Simulation summary

Crystal, Symmetry, Theory, Remark, Result, lab value
half-Heusler ZnLiP, -, PBE+D3, -, calculated bandgap energy 1.24 eV, band gap 2.04 eV (direct)
trirutile CoSb2O6, -, HSE06, -, formation enthalpy -1.48 eV atom⁻¹, -
CoCO3, R-3c, "r²SCAN+rVV10, Reuss's bound, as under hydrostatic pressure", -, incompressibility 136 GPa, "bulk modulus 125 GPa (calcite structure, powder, 300 K, high-pressure energy-dispersive XRD)"
orthorhombic Fe2SiO4, Pnma, optB88-vdW, in its own antiferromagnetic order, magnetic moment per atom 0.00 μB per atom, -
monoclinic AuRbCl4, C2/c, r2SCAN, -, lattice parameter a 12.443 angstrom; cell length b 5.890 angstrom; cell parameter along the c axis 9.961 angstrom; lattice angle β 101.26 deg, "b = 5.902 Å (crystal structure determination, on the paper's own axes)"
ThMn12-type Be12Ti, -, BLYP, -, cell volume per atom 8.6 Å³ per atom, -
Be3Al2Si6O18, P6/mcc, PBE0, -, static dielectric constant ε_0 5.3, static permittivity 6.75 (beryl)
RbInS2, C2/c, PBE0, -, cell volume per atom 30.4 Å³ per atom, volume 29.33 Å³/atom (diffraction)